Calculated properties

compound; space group; system; measured; theory; volume [Å³ per atom]
kalsilite (KAlSiO4); P63; -1% biaxial strain in the (0001) plane; unstrained KAlSiO4 (P63): volume 14.32 Å³/atom (diffraction); DFT (PBE); 15
ordered Sn0.25Si0.75C; P3m1, trigonal; (0001) biaxial strain, ε = +1.5%; -; DFT-LDA; 12